DFT results

When BaCaLaNbO$_6$ in #82 is calculated with r2SCAN+D3(BJ)-ATM, the highest zone-centre vibration of the computed cell is 776.0 cm⁻¹. We ran DD-r2SCANH on ordered RbCl$_{0.25}$Br$_{0.75}$ in #221 and found that its calculated smallest direct gap is 7.724 eV. As measured, InFeO3 (P63/mmc) at ambient pressure has a volume of 11.67 Å³/atom (296 K, diffraction). We ran DFT (r2SCAN) on hexagonal InFeO$_3$ in #194 (at 3 GPa) (remark: not the ground state) and found that its volume is 11.7 Å³ per atom. We ran DFT (r2SCAN) on Al$_4$N$_3$As in #8 and found that its density is 3.588 g/cm³, its mean distance to the nearest neighbour is 1.970 Å, its lattice constant a is 12.17 Å, its lattice constant b is 3.328 Å, its lattice constant c is 5.758 Å and its β of the conventional cell is 116.8 °. When Mo$_3$Cu$_2$ in #139 is calculated with SevenNet-l3i5 (machine-learned potential) (remark: doubtful: it relaxed to a cell whose proportions differ from the given one's by over 8%), the lowest optical phonon at the zone centre (negative if imaginary) is 107.4 cm⁻¹. We ran DFT (r2SCAN) on BaMgAg2Si in I-4m2 (on the lattice of BaMgAg2Al) and found that its calculated band gap is 0.00 eV. When BSe in R-3m (-1% biaxial strain in the (0001) plane) is calculated with MACE-MPA-0+D3(BJ) (machine-learned potential) (remark: doubtful: it relaxed to a cell whose proportions differ from the given one's by over 8%), the energy relative to the unstrained cell is 2.599 meV/atom and the mean in-plane stress, positive in tension is -2.351 GPa. We ran DFT (PBEsol) on BaZnO$_2$ in #63 (+2% biaxial strain in the (010) plane, other dimensions held) (remark: without LO-TO splitting) and found that its highest zone-center phonon is 604 cm⁻¹. We ran DFT (r2SCAN) on Be$_3$Zn$_3$Se$_5$Te in #156 and found that its volume is 20.9 Å³ per atom. We ran DFT (PBEsol) on RbSnAlF6 in P1, no. 1 (remark: doubtful) and found that its lattice constant a is 5.365 Å. When Mn$_2$As in #129 is calculated with hybrid DFT (HSE06) (remark: without LO-TO splitting), the highest zone-center phonon is 236 cm⁻¹. We ran r2SCAN+D3(BJ)-ATM on Mg$_2$ScWO$_6$ in #146 and found that its formation energy is -2.90 eV per atom. When Cr$_3$WSb$_8$ in #89 is calculated with DFT (r2SCAN), the volume is 21.8 Å³ per atom. When FeCo$_4$ in #166 (on the lattice of IrCo4) is calculated with DFT (LDA), the calculated band gap is 0.00 eV. When Cd$_2$NF in #141 is calculated with DFT (PBEsol), the formation energy is -0.51 eV per atom. In experiments on HfO2 (P21/c) at ambient pressure, the volume is 11.53 Å³/atom (diffraction). When ferroelectric orthorhombic HfO$_2$ (at 10 GPa) is calculated with PET-OMAD-S+D3(BJ) (machine-learned potential), the volume is 10.3 Å³ per atom. When Na$_4$Be$_4$AsP$_3$ in #107 (at 6 GPa) is calculated with evGW@r2SCAN, the calculated band gap is 2.65 eV. When GaAl$_2$P$_2$Sb in #156 is calculated with hybrid DFT (HSE06), the calculated smallest direct gap is 1.306 eV. When MgGePAs in #24 (on the lattice of MgSnPAs) is calculated with WC, the calculated smallest direct gap is 0.570 eV. When FrMnBr$_2$Cl in #63 is calculated with DFT (r2SCAN) (remark: not the ground state), the calculated band gap is 2.37 eV. When Li$_2$BrClF$_8$ in #81 is calculated with PET-MAD-S 1.6 (machine-learned potential) (remark: doubtful: it relaxed to a cell whose proportions differ from the given one's by over 8%), the volume is 14.5 Å³ per atom. We ran hybrid DFT (HSE06) on Ba$_2$Sn$_3$O$_8$ in #12 (-0.75% biaxial strain in the (001) plane) and found that its longest distance from Sn to its first shell of neighbours is 2.189 Å and its strain normal to the (001) plane is 0.757 %. We ran DFT (r2SCAN) on MoAuSe$_4$ in #10 and found that its formation energy is -0.22 eV per atom. We ran r2SCAN+D3(BJ) on AlPOSe$_3$ in #1 (remark: doubtful) and found that its electron effective mass is 0.81 electron masses. When CsRbK$_2$Se$_2$ in #99 is calculated with PET-MAD-S 1.6 (machine-learned potential), the bulk modulus is 15 GPa. We ran hybrid DFT (HSE06) on As$_2$Te$_5$ in #43 (remark: doubtful: it relaxed to a cell whose proportions differ from the given one's by over 8%) and found that its formation energy is 0.03 eV per atom. We ran DFT (r2SCAN) on Cs$_2$Rb$_2$TeHI in #44 and found that its calculated band gap is 2.47 eV. We ran DFT (LDA) on CoNi$_5$ in #65 and found that its magnetic moment is 0.78 μB per atom. When Zr$_2$Se in #194 (+1% biaxial strain in the (11-20) plane) is calculated with GFN1-xTB (tight binding) (remark: doubtful: it relaxed to a cell whose proportions differ from the given one's by over 8%), the density of states within about 0.2 eV of the Fermi level is 4.173 states/eV per atom, the energy relative to the unstrained cell is 2.560 meV/atom and the mean in-plane stress, positive in tension is 0.761 GPa. When Sc$_2$Ag$_3$ in #139 is calculated with DFT (r2SCAN), the formation energy is -0.27 eV per atom. When Al$_4$Ga$_4$P$_3$As$_4$Sb in #6 is calculated with GFN1-xTB (tight binding), the shear modulus (Hill average) is 30.70 GPa, the Young's modulus (Hill average) is 79.58 GPa, the highest zone-centre vibration of the computed cell is 409.0 cm⁻¹, the energy of mixing from Ga8P3As4Sb and Al8P3As4Sb in the Pm structure is -35.76 meV/atom, the Poisson's ratio (Hill average) is 0.296 and the Vickers hardness (empirical estimate) is 4.636 GPa. We ran DFT (r2SCAN) on LaAg$_2$Ga$_2$ in #139 and found that its density of states within about 0.2 eV of the Fermi level is 0.498 states/eV per atom, its Drude plasma energy (mean over directions) is 5.559 eV, its Drude plasma energy (in the basal plane) is 4.953 eV, its Drude plasma energy (along c) is 6.606 eV, its resistivity times mean free path, ρλ (mean over directions) is 12.44 10⁻¹⁶ Ω m² and its resistivity times mean free path, ρλ (in the basal plane) is 15.04 10⁻¹⁶ Ω m².